DFT results

EAM (force field) run on Mg (0001) surface (space group R3̄m), 20.8 Å film finished: γ_surf = 0.35 J/m2 [measured: Mg (P63/mmc): mean surface energy 0.79 J/m²]
DFT-PBEsol run on HfTiO₄ (hafnium titanium oxide) (space group Pmmm) finished: volume per atom = 11.4 Å³/atom
DFT (LDA) run on C15 HfV₂, Ta on the Hf site, 1 in 8 finished: density of states within about 0.4 eV of the Fermi energy = 1.923 states/eV per atom
PBE+U run on BaPbTi₂O₆ (barium lead titanium oxide) (space group Imm2), Fe on the Ti site, 25% Fe finished: cell spin magnetic moment = 4 μB, highest spin moment of any atom = 3.368 μB
DFT-r2SCAN run on TaMoN₂ (tantalum molybdenum nitride) (space group P3), neutral missing Mo atom (site 2 of 3), 36-atom cell finished: average outward displacement of the defect's nearest neighbors = 0.070 Å, displacement d_max of the most displaced host atom = 0.116 Å
DFT-PBE run on Co2GaAl2 (space group P3m1), (11-20) surface, 8.0 Å film finished: vacuum work function = 4.56 eV
DFT-PBE run on Ga₂AlN₂P (space group P3m1), O on the N site (site 4 of 4), 1 in 12 finished: density of states within about 0.4 eV of the Fermi energy = 0.100 states/eV per atom
DFT-PBE run on hexagonal delafossite CuScO₂ (112̄0) surface, 4.8 Å film finished: electron affinity (EA) = 1.81 eV
DFT-PBE run on WCrGe₂Si₂ (010) surface (space group Amm2), 6.9 Å film (remark: doubtful) finished: γ_surf = 1.78 J/m2
DFT-PBE run on wurtzite CdS (space group P63mc), Ag substituting for Cd, 1 in 18 finished: substitution energy E_sub = 2.08 eV
DFT-PBE run on intermetallic IrCoNiCu (110) surface (space group Pmm2), 8.5 Å film finished: γ_surf = 1.87 J/m2
DFT-PBE run on CaGaGeH (space group P3m1), Zn on the Ga site, 1 in 9 finished: lattice parameter a = 4.160 Å, cell parameter along the c axis = 4.805 Å, average distance from the dopant site to its nearest neighbor = 1.751 Å, lattice volume change on a per-atom basis = -0.337 %
HSE06@PBE run on MgZnO₂ (magnesium zinc oxide) (space group P4/mmm), (110) slab, 6.3 Å film finished: ionization energy = 5.74 eV
DFT-r2SCAN run on intermetallic Cu₂Cd₅ (space group P6₃/mmc), neutral missing Cu atom (12-fold site), 28-atom cell, Cd-rich (remark: doubtful: it includes the strain energy of another functional's geometry) finished: formation energy = 0.45 eV
HSE06@PBE run on PbO (lead oxide) (space group Pmn2₁), free-standing 2D crystal, 2 layers finished: electron affinity (EA) = 2.52 eV
SevenNet-l3i5 (machine-learned potential) run on AuO₂ (gold oxide) (space group I4₁/amd) finished: ΔHf = 0.30 eV/atom
DFT-HSE06 run on FeOCl (space group P2/c) finished: highest spin moment of any atom = 3.884 μB
MACE-MPA-0 (machine-learned potential) run on PtTe (platinum telluride) (space group R3̄m), (112̄0) slab, 7.9 Å film finished: γ_surf = 0.77 J/m2
PW91 run on Fe (space group Fm-3m) (remark: doubtful) finished: volume per atom = 10.3 Å³/atom [measured: volume 11.58 Å³/atom (diffraction)]
DFT (LDA) run on orthorhombic GeSe, free-standing 2D crystal, 1 layer finished: ionization energy = 4.81 eV [measured: GeSe (orthorhombic layered, Pnma): ionisation energy 5.48 eV (XPS)]
DFT-r2SCAN run on NaLi₃F₄ (sodium lithium fluoride) (space group Pm3̄m) finished: static k value = 19.4
DFT-PBEsol run on Sn₂GeSiO₈ (010) surface (space group Cmm2), 9.6 Å film finished: average distance from each atom to its closest neighbor = 1.838 Å, height difference between the highest and lowest nuclei in the film = 9.051 Å, minimum nearest-neighbour distance = 1.692 Å
MACE-MPA-0 (machine-learned potential) run on wurtzite LiCl finished: ΔHf = -1.93 eV/atom [measured: LiCl (Fm-3m): formation enthalpy -409 kJ/mol (298 K, thermochemical tables)]
DFT (LDA) run on 3R-WS₂ (space group R3m), free-standing 2D crystal, 1 layer finished: electron affinity (EA) = 4.04 eV